Simulation summary

Calculations on tetragonal TiAg2Al (P4/mmm, tetragonal) with PET-OMat-S (machine-learned potential) yield a C44 of 64.45 GPa, a Hill-averaged Poisson ratio of 0.366, a polycrystalline longitudinal sound velocity of 4.473 km s⁻¹, a shear sound speed (polycrystalline) of 2.059 km s⁻¹ and a Debye temperature derived from elastic moduli of 268.9 K.
Calculations on cubic CuInSn (F-43m, cubic) with r2SCAN yield a C44 of 24.81 GPa, a Hill-averaged Poisson ratio of 0.337, a polycrystalline longitudinal sound velocity of 3.765 km s⁻¹, a shear sound speed (polycrystalline) of 1.869 km s⁻¹ and a Debye temperature derived from elastic moduli of 225.2 K.
With PET-OMAD-S (machine-learned potential), we obtain for tetragonal ordered GaAs0.75Sb0.25 (P-4m2, tetragonal) a C44 of 45.18 GPa, a Hill-averaged Poisson ratio of 0.249, an empirically estimated Vickers hardness of 5.245 GPa, a polycrystalline longitudinal sound velocity of 4.393 km s⁻¹, a shear sound speed (polycrystalline) of 2.539 km s⁻¹ and a Debye temperature derived from elastic moduli of 290.5 K.
Calculations on tetragonal AgLiWO4 (I-4, tetragonal) (on the lattice of NaLiWO4) with PET-OMat-S (machine-learned potential) yield a C44 of 14.95 GPa, a Hill-averaged Poisson ratio of 0.354, a polycrystalline longitudinal sound velocity of 3.024 km s⁻¹, a shear sound speed (polycrystalline) of 1.438 km s⁻¹ and a Debye temperature derived from elastic moduli of 187.3 K.
With MACE-MPA-0 (machine-learned potential), we obtain for tetragonal SrCo2SiGe (I4mm, tetragonal) a C44 of 52.43 GPa, a Hill-averaged Poisson ratio of 0.217, a polycrystalline longitudinal sound velocity of 4.436 km s⁻¹, a shear sound speed (polycrystalline) of 2.668 km s⁻¹ and a Debye temperature derived from elastic moduli of 339.5 K.
With PET-MAD-S 1.6 (machine-learned potential), we obtain for tetragonal In4BiSe3 (I4/mmm, tetragonal) a C44 of 19.77 GPa, a Hill-averaged Poisson ratio of 0.311, a polycrystalline longitudinal sound velocity of 3.540 km s⁻¹, a shear sound speed (polycrystalline) of 1.853 km s⁻¹ and a Debye temperature derived from elastic moduli of 206.4 K.
With PET-OMat-S (machine-learned potential), we obtain for tetragonal CoNi5 (P4/mmm, tetragonal) a C44 of 130.0 GPa, a Hill-averaged Poisson ratio of 0.295, a polycrystalline longitudinal sound velocity of 6.014 km s⁻¹, a shear sound speed (polycrystalline) of 3.242 km s⁻¹ and a Debye temperature derived from elastic moduli of 487.9 K.
Calculations on trigonal Hg2ZnSeTe2 (P3m1, trigonal) with PBEsol yield a C44 of 14.44 GPa, a Hill-averaged Poisson ratio of 0.352, a polycrystalline longitudinal sound velocity of 3.005 km s⁻¹, a shear sound speed (polycrystalline) of 1.437 km s⁻¹ and a Debye temperature derived from elastic moduli of 154.1 K.
With PET-OMAD-S (machine-learned potential), we obtain for MgCd2Sn2Se5 (R3m) (R3m order with 30% unlike pairs) a C44 of 31.10 GPa, a frequency of the highest optical mode at Γ in the computed cell of 241.7 cm⁻¹, an energy per atom referenced to the R3m-ordered phase with 20% unlike pairs of -0.190 meV/atom, a Hill-averaged Poisson ratio of 0.316, a polycrystalline longitudinal sound velocity of 3.828 km s⁻¹ and a shear sound speed (polycrystalline) of 1.987 km s⁻¹.
Calculations on wurtzite HgTe with PBEsol yield a C44 of 11.42 GPa, a Hill-averaged Poisson ratio of 0.352, a polycrystalline longitudinal sound velocity of 2.755 km s⁻¹, a shear sound speed (polycrystalline) of 1.317 km s⁻¹ and a Debye temperature derived from elastic moduli of 135.2 K. Measurements on HgTe (F-43m) find a Poisson's ratio of 0.344 (isotropic average of measured elastic constants) and a longitudinal speed of sound of 2.76 km/s (298 K). Measurements on HgTe (sphalerite, F-43m) find a Debye temperature of 144 K (0 K).
With Stillinger-Weber (force field), we obtain for trigonal CdHgZnTe3 (P3m1, trigonal) a C44 of 15.19 GPa, a Hill-averaged Poisson ratio of 0.327, a polycrystalline longitudinal sound velocity of 3.274 km s⁻¹, a shear sound speed (polycrystalline) of 1.659 km s⁻¹ and a Debye temperature derived from elastic moduli of 174.7 K.
Calculations on cubic PtCuGaMg (F-43m, cubic) with HSE06 yield a C44 of 72.99 GPa and a Hill-averaged Poisson ratio of 0.373.
Calculations on tetragonal Ta7Si (I4/mmm, tetragonal) with MACE-MPA-0 (machine-learned potential) yield a C44 of 57.55 GPa, a Hill-averaged Poisson ratio of 0.412, a polycrystalline longitudinal sound velocity of 4.076 km s⁻¹, a shear sound speed (polycrystalline) of 1.576 km s⁻¹ and a Debye temperature derived from elastic moduli of 205.5 K.
Calculations on trigonal Li7Ag2 (P-31m, trigonal) with MACE-MPA-0 (machine-learned potential) yield a C44 of 8.31 GPa, a Hill-averaged Poisson ratio of 0.357, a polycrystalline longitudinal sound velocity of 3.682 km s⁻¹, a shear sound speed (polycrystalline) of 1.736 km s⁻¹ and a Debye temperature derived from elastic moduli of 222.9 K.
Calculations on MnIn (P4/mmm) with MACE-MPA-0 (machine-learned potential) yield a C44 of 50.35 GPa, a Hill-averaged Poisson ratio of 0.282, a polycrystalline longitudinal sound velocity of 3.797 km s⁻¹, a shear sound speed (polycrystalline) of 2.091 km s⁻¹ and a Debye temperature derived from elastic moduli of 265.9 K.
Calculations on trigonal BaAl2Hf2O8 (P-3, trigonal) (on the lattice of BaAl2Ti2O8) with SevenNet-l3i5 (machine-learned potential) yield a C44 of 18.10 GPa, a Hill-averaged Poisson ratio of 0.394, a polycrystalline longitudinal sound velocity of 4.879 km s⁻¹, a shear sound speed (polycrystalline) of 2.041 km s⁻¹ and a Debye temperature derived from elastic moduli of 267.7 K.
Calculations on tetragonal Ta4Re (I4/m, tetragonal) with PET-OMat-S (machine-learned potential) yield a C44 of 77.41 GPa, a Hill-averaged Poisson ratio of 0.347, a polycrystalline longitudinal sound velocity of 4.254 km s⁻¹, a shear sound speed (polycrystalline) of 2.061 km s⁻¹ and a Debye temperature derived from elastic moduli of 265.5 K.
With Stillinger-Weber (force field), we obtain for rhombohedral CdZn3S2Te2 (R3m, rhombohedral) a C44 of 24.51 GPa, a Hill-averaged Poisson ratio of 0.340, a polycrystalline longitudinal sound velocity of 4.939 km s⁻¹, a shear sound speed (polycrystalline) of 2.434 km s⁻¹ and a Debye temperature derived from elastic moduli of 278.3 K.
With MACE-MPA-0 (machine-learned potential), we obtain for rhombohedral CoPd2PtS6 (R-3, rhombohedral) a C44 of 6.96 GPa, a Hill-averaged Poisson ratio of 0.424, a polycrystalline longitudinal sound velocity of 4.004 km s⁻¹, a shear sound speed (polycrystalline) of 1.456 km s⁻¹ and a Debye temperature derived from elastic moduli of 187.8 K.
With PET-MAD-S 1.6 (machine-learned potential), we obtain for rhombohedral La4Pb3 (R-3, rhombohedral) a C44 of 25.21 GPa, a Hill-averaged Poisson ratio of 0.314, a polycrystalline longitudinal sound velocity of 2.967 km s⁻¹, a shear sound speed (polycrystalline) of 1.545 km s⁻¹ and a Debye temperature derived from elastic moduli of 158.6 K.
Calculations on ZnBi2Te (R3m) (on the lattice of ZnSb2Te) with PET-OMAD-S+D3(BJ) (machine-learned potential) yield a C44 of 9.10 GPa and a Hill-averaged Poisson ratio of 0.404.
With LDA, we obtain for hexagonal Rb2NaBi (P6_3/mmc, hexagonal) a C44 of 7.80 GPa, a Hill-averaged Poisson ratio of 0.268, a polycrystalline longitudinal sound velocity of 2.576 km s⁻¹, a shear sound speed (polycrystalline) of 1.450 km s⁻¹ and a Debye temperature derived from elastic moduli of 141.1 K.
With PET-MAD-S 1.6 (machine-learned potential), we obtain for tetragonal Mg3Cd2ZnSe6 (P-4m2, tetragonal) a C44 of 26.49 GPa, a Hill-averaged Poisson ratio of 0.330, a polycrystalline longitudinal sound velocity of 4.141 km s⁻¹, a shear sound speed (polycrystalline) of 2.087 km s⁻¹ and a Debye temperature derived from elastic moduli of 233.8 K.
Calculations on tetragonal ScPd2Ga7 (I4/mmm, tetragonal) with SevenNet-0 (machine-learned potential) yield a C44 of 16.33 GPa, a Hill-averaged Poisson ratio of 0.413, a polycrystalline longitudinal sound velocity of 3.837 km s⁻¹, a shear sound speed (polycrystalline) of 1.476 km s⁻¹ and a Debye temperature derived from elastic moduli of 191.0 K.